{"compound": "tetragonal WO3", "space_group": "P4/ncc", "system": "(100) surface, 13.2 Å film", "measured": "WO3 (P21/c): band gap = 2.6 eV (n-type)", "method": "PBE", "theoretical band gap E_g [eV]": 1.15}
{"compound": "In2GaN3", "space_group": "P3m1", "method": "PBEsol", "theoretical band gap E_g [eV]": 0.00}
{"compound": "Zn3NiTiSiO8", "space_group": "R3m", "method": "PBEsol", "theoretical band gap E_g [eV]": 1.29}
{"compound": "Mg2ZnCd3O6", "space_group": "Cm", "method": "HSE03", "theoretical band gap E_g [eV]": 1.93}
{"compound": "YIn3O6", "space_group": "Pm", "method": "LDA", "theoretical band gap E_g [eV]": 1.34}
{"compound": "2H-AlP(10-10)", "system": "10.0-Å-thick slab", "measured": "bulk AlP (phase not stated): band gap = 2.5 eV (rounded value)", "method": "HSE06", "theoretical band gap E_g [eV]": 2.57}
{"compound": "In4B2As5P", "space_group": "P1", "method": "r²SCAN", "theoretical band gap E_g [eV]": 0.28}
{"compound": "MnSb2F12", "space_group": "P-1", "method": "HSE06", "theoretical band gap E_g [eV]": 4.37}
{"compound": "Ruddlesden–Popper Cs2CdCl4", "space_group": "I4/mmm", "system": "(100) surface, 8.1 Å film", "measured": "Cs2CdCl4 (Ruddlesden-Popper n=1, I4/mmm): optical gap = 4.91 eV (nanostructure, 11 nm, diffuse reflectance UV-vis)", "method": "HSE06", "theoretical band gap E_g [eV]": 4.36}
{"compound": "zinc-blende GaN", "space_group": "F-43m", "system": "(110) surface, 9.5 Å film", "measured": "bulk GaN (zincblende, F-43m): band gap = 3.23 eV (298 K)", "method": "PBEsol", "theoretical band gap E_g [eV]": 1.60}
{"compound": "Ga5As2Sb3", "space_group": "R3m", "system": "(11-20) surface, 8.4 Å film", "method": "PBE", "theoretical band gap E_g [eV]": 0.72}
{"compound": "SrAg2", "system": "(110) film, ~8 Å thick", "method": "PBEsol", "theoretical band gap E_g [eV]": 0.00}
{"compound": "SnGeSi2O8", "space_group": "Immm", "method": "WC", "theoretical band gap E_g [eV]": 2.54}
{"compound": "YAg4In", "space_group": "F-43m", "method": "PBEsol", "theoretical band gap E_g [eV]": 0.00}
{"compound": "Hf3Se5Te", "space_group": "R3", "method": "PBE+D3(BJ)", "remark": "doubtful: the gap is so narrow that the bands may be crossed or inverted", "theoretical band gap E_g [eV]": 0.08}
{"compound": "Lu2Pd2In", "space_group": "P4/mbm", "system": "(100) surface, 11.4 Å film", "method": "PBEsol", "theoretical band gap E_g [eV]": 0.00}